We ran HSE06+BSE on MgTlInCl4 (Cm) and found that its exciton binding energy (lowest direct state) is 0.783 eV, its optical gap (lowest bright exciton) is 2.920 eV and its refractive index n at 589 nm with electron-hole interaction is 2.332.
We ran r²SCAN on Ti4ZrRh (P4/mmm) and found that its ρab (phonon-limited, 300 K) is 32.54 uOhm cm, its phonon contribution to the c-axis resistivity at 300 K is 83.14 uOhm cm, its EPC constant λ is 0.538 and its electronic mean free path at T = 300 K is 3.672 nm.
When lanthanum niobate (LaNbO4) (P2/c) is calculated with DD-r2SCANH, the calculated direct band gap is 5.853 eV. As measured, LaNbO4 (monoclinic fergusonite, C2/c) has a band gap of 4.35 eV (powder, UV-vis diffuse reflectance).
We ran GGA-PBEsol on SnGe (P63mc) (+1% uniaxial strain along [0001], other dimensions held) and found that its density of states within about 0.2 eV of the Fermi energy is 0.044 states/eV per atom, its E_strain is 0.996 meV atom⁻¹ and its uniaxial stress (+ tensile, − compressive) is 1.122 GPa.
When LaN2 (I4/mmm) is calculated with r2SCAN+D4, the volume per atom is 14 Å³ per atom.
When BeZnTe2 (P-4m2) (-0.75% strain applied along the [001] axis) is calculated with r²SCAN, the E_strain is 0.106 meV atom⁻¹ and the uniaxial stress (+ tensile, − compressive) is -0.397 GPa.
We ran SOGGA on tellurium dioxide (TeO2) (Fdd2) (-1% strain applied along the [010] axis) (remark: doubtful: it relaxed to a cell whose proportions differ from the given one's by over 8%) and found that its E_strain is 0.536 meV atom⁻¹ and its uniaxial stress (+ tensile, − compressive) is -1.048 GPa.
When L12 Ni3Sn (Pm-3m) (-1.5% biaxial strain in the (001) plane) is calculated with r²SCAN (remark: without LO-TO splitting), the maximum zone-center phonon frequency (no LO-TO splitting) is 273 1/cm.
We ran MACE-MPA-0 (machine-learned potential) on CdZn2STe2 (I-4m2) (+1.5% strain applied along the [001] axis) and found that its E_strain is 0.624 meV atom⁻¹ and its uniaxial stress (+ tensile, − compressive) is 0.475 GPa.
We ran PBEsol+D3 on SrCd2Si2 (I4/mmm) (remark: doubtful: it includes the strain energy of another functional's geometry) and found that its formation enthalpy is -0.3 eV/atom.
When IrPd3 (Pm-3m) is calculated with WC, the formation enthalpy is 0.1 eV/atom.
We ran GGA-PBEsol on Cd2Hg4SeS5 (Cm) and found that its volume per atom is 26 Å³ per atom.